Simulation summary

| formula | space group | case | functional | remark | result | observed |
|---|---|---|---|---|---|---|
| HfGeS2 | R-3m, #166 | - | rev-vdW-DF2 | - | density of states N(E) averaged over approximately EF ± 0.2 eV 0.440 states/eV per atom; Fermi-surface average of vF 6.482 10⁵ m/s | - |
| LiSrP (lithium strontium phosphide) | P-6m2, #187 | +1.2% (11-20) biaxial strain | r²SCAN | - | frequency of the lowest Γ-point optical mode (negative values denote imaginary frequencies) 121.6 1/cm | - |
| C54 RuAl2 | - | - | PET-OMAD-S (machine-learned potential) | - | isotropic shear modulus μ (Hill approximation) 96.13 GPa; E_VRH 241.6 GPa; energy relative to the I4/mmm phase -30.35 meV/atom; VRH Poisson's ratio 0.257; longitudinal wave velocity of the polycrystalline aggregate 6.842 km/s; isotropic aggregate VS 3.916 km/s | - |
| Co2HfGa intermetallic | P4/mmm, #123 | - | HSE06 | - | density of states N(E) averaged over approximately EF ± 0.2 eV 0.323 states/eV per atom; Fermi-surface average of vF 5.027 10⁵ m/s | - |
| half-Heusler ZrNiGe | F-43m, #216 | -1.5% (001) biaxial strain | GGA-PBEsol | - | volume 16 Å^3/atom | - |
| WV2S5Te | Cm, #8 | - | r²SCAN+D3(BJ) | - | net magnetic moment μ 0.2 Bohr magnetons per atom | - |
| Ga2Al5InN8 (gallium aluminum indium nitride) | Pm, #6 | - | GGA-PBEsol | - | me* 0.25 m_0 | - |
| cesium bisulfide (CsHS) | P21/m, #11 | - | HSE06 | - | calculated energy band gap 4.2 eV | - |
| La2AlInO6 (lanthanum aluminum indium oxide) | P21/c, #14 | - | r²SCAN | without LO-TO splitting | highest optical phonon frequency at Γ 685 1/cm | - |
| Al3PSb2 | P3m1 | +1.6% uniaxial strain along [0001] | LC-ωPBE | - | calculated min. direct gap 5.433 eV | - |
| Al3InSi2O10 | Pnn2, #34 | with the lattice vectors of Al3GaSi2O10 | r²SCAN | - | calculated energy band gap 5.1 eV | - |
| palladium (Pd) | - | - | GGA-PBEsol | - | density of states N(E) averaged over approximately EF ± 0.2 eV 2.225 states/eV per atom; Fermi-surface average of vF 2.983 10⁵ m/s; orientationally averaged unscreened plasma frequency 7.456 eV; directionally averaged resistivity–mean free path product 4.053 10⁻¹⁶ Ω m² | plasma energy 5.46 eV (Drude fit by eye to infrared optical constants) |
| Li3RhO4 (lithium rhodium oxide) | Cmmm, #65 | +2% (010) biaxial strain | HSE06 | - | a-axis lattice constant 6.036 Å; lattice parameter b 7.808 Å; unit cell dimension c 3.039 Å; density 4.352 g/cc; ⟨dNN⟩ 1.930 Å; minimum first-shell distance around Li 1.960 Å | - |
| K2HSI | P21/m | - | HSE06+BSE | - | binding energy E_bind of the lowest momentum-direct exciton 0.878 eV; first bright exciton energy EX 3.735 eV; refractive index n at 589 nm with electron-hole interaction 1.928 | - |
| BaLuCuSe3 | Cmcm | - | SG4 | - | θD^el 235.7 K | - |
| titanium(II) telluride (TiTe) | Pnma, #62 | - | LDA+SOC | - | calculated energy band gap 0.0 eV | - |
| Ca2Ga4Se5S3 | P1, #1 | - | PET-MAD-S 1.6 (machine-learned potential) | - | isotropic aggregate VS 2.256 km/s; θD^el 258.2 K | - |
| W4CuGa intermetallic | I422, #97 | - | r²SCAN | - | density 16.23 g/cc; a-axis lattice constant 6.001 Å; unit cell dimension c 4.936 Å; mean bond length between the W site and its 15 nearest neighbours 2.938 Å | - |
| CoCu5Al6 | C2/m | - | MACE-MPA-0 (machine-learned potential) | doubtful: it relaxed to a cell whose proportions differ from the given one's by over 8% | θD^el 359.6 K | - |
| MgScTi intermetallic | P4/nmm, #129 | - | GGA-PBEsol | - | calculated energy band gap 0.0 eV | - |
| α-SnO | P4/nmm | - | optB88-vdW | - | calculated min. direct gap 1.898 eV | smallest direct gap 2.27 eV |
| AlBN2 | Pmc21 | at 4 GPa | r²SCAN | - | frequency of the lowest Γ-point optical mode (negative values denote imaginary frequencies) 264.6 1/cm; average lattice thermal conductivity at room temperature 75.00 W m⁻¹ K⁻¹; directionally averaged lattice thermal conductivity at room temperature without isotope scattering 76.39 W m⁻¹ K⁻¹ | - |
| Rb2MoCl4Br2 | I4/mmm, #139 | - | GGA-PBEsol | - | calculated energy band gap 0.0 eV | - |
| chalcopyrite LiInTe2 | I-42d | - | r²SCAN | - | highest zone-center phonon frequency of the computed cell 315.7 1/cm | - |